Computed values

Calculations on AgAuSc2O4 (space group P-6m2) with MACE-MPA-0 (machine-learned potential) yield an elastic stiffness c44 of 14.06 GPa.
With LDA, we obtain for tetragonal Ge1 Pb1 (space group #119) a mean atomic volume of 23.8 Å³ per atom.
With GGA-PBEsol, we obtain for cubic Cu1 Fe1 Ni4 S8 (space group #216) (uniaxial [111] strain of +2%, laterally clamped) a mean nearest-neighbour (NN) spacing of 2.196 angstrom, a min. Ni–1NN distance of 2.252 angstrom and a longest Ni–X distance (X = first-shell neighbor) of 2.288 angstrom.
With GGA-PBE, we obtain for hexagonal ordered NbSe0.5S0.5 (space group #187) a calculated density of 7.365 g/cc, a mean nearest-neighbour (NN) spacing of 2.552 angstrom, a cell parameter a of 3.353 angstrom, a unit-cell edge length c of 6.875 angstrom and an avg. NN distance at the Nb site (7 neighbors) of 2.678 angstrom.
Calculations on Li2TaNbO6 (space group P4/m) with GGA-PBE yield an elastic stiffness c33 of 466.1 GPa, an elastic stiffness c44 of 67.10 GPa, a Hill-averaged Poisson ratio of 0.225, a speed of sound (longitudinal, polycrystalline) of 7.116 km/s, a vt (polycrystal) of 4.241 km/s and a Debye characteristic temperature from elastic data of 617.9 K.
With r²SCAN, we obtain for cubic Ba1 O6 Sr1 Ti2 (space group #225) a calculated VBM–CBM gap of 2.13 eV. In the lab, Ba1 O6 Sr1 Ti2 (alloy, Pm-3m) shows a band gap of 3.46 eV (film, optical absorption edge).
Calculations on cubic B6 Eu1 (space group #221) with r²SCAN yield a mean atomic volume of 10.2 Å³ per atom. Measurements on B6 Eu1 (Pm-3m) find a volume of 10.51 Å³/atom (diffraction).
Calculations on rhombohedral ordered Sn0.25Si0.75 (space group #160) (uniaxial [0001] strain of +3%, laterally clamped) with GFN1-xTB (tight binding) (remark: without LO-TO splitting) yield a top zone-centre optical mode of 423 cm-1.
With GGA-PBE, we obtain for rhombohedral Ag3 Li3 Sn2 (space group #160) (+1% strain applied along the [1-100] axis) a density of states within about 0.2 eV of the Fermi energy of 0.261 states/eV per atom, an energy relative to the unstrained structure of -0.263 meV/atom and a uniaxial stress (tension positive) of -0.140 GPa.
Calculations on tetragonal O6 Pb2 Sb1 Sc1 (space group #123) (P4/mmm configuration, 33% heteroatomic pairs) with GGA-PBE yield an energy relative to the ordered Fm-3m structure of 64.72 meV/atom.
With MACE-MPA-0 (machine-learned potential), we obtain for TaNbCo6 (space group P4/mmm) (+1.6% uniaxial strain along [001]) an energy relative to the unstrained structure of 2.153 meV/atom and a uniaxial stress (tension positive) of 3.553 GPa.
Calculations on a sheet of S1 Se1 W1 with GGA-PBE yield a mean nearest-neighbour (NN) spacing of 2.460 angstrom, a thickness between the outermost atoms of 3.467 angstrom, a cell parameter a of 5.629 angstrom and an avg. NN distance at the W site (6 neighbors) of 2.485 angstrom.
Calculations on gamma-Ca2SiO4 (space group #62) (ε_biax = -4.5% in the (001) plane) with r²SCAN yield a cell parameter a of 10.73 angstrom, a b-axis lattice constant of 6.460 angstrom, a unit-cell edge length c of 5.261 angstrom, a calculated density of 3.138 g/cc, a mean nearest-neighbour (NN) spacing of 1.812 angstrom and a min. Si–1NN distance of 1.626 angstrom. In experiments on Ca2SiO4 (Pnma), a = 11.211, b = 6.753, c = 5.074 Å (diffraction, on the paper's own axes). In experiments on unstrained Ca2SiO4 (olivine, Pnma), the density is 2.969 g/cm³ (X-ray cell).
Calculations on monoclinic O2 Si1 (space group #15) ((010) in-plane biaxial strain of +1.6%, no out-of-plane cell relaxation) with non-SCC DFTB (tight binding) yield an energy relative to the unstrained structure of 2.337 meV/atom and a mean in-plane stress σ∥ (positive = tensile) of 1.677 GPa.
Calculations on hexagonal Ba1 Ir6 Si4 Ti1 (space group #191) with LDA (remark: doubtful) yield a density of states within about 0.4 eV of the Fermi energy of 0.534 states/eV per atom.
Calculations on hexagonal ordered SrBr1.5I0.5 (space group #187) with GW (G0W0@LDA) yield a calculated VBM–CBM gap of 5.29 eV.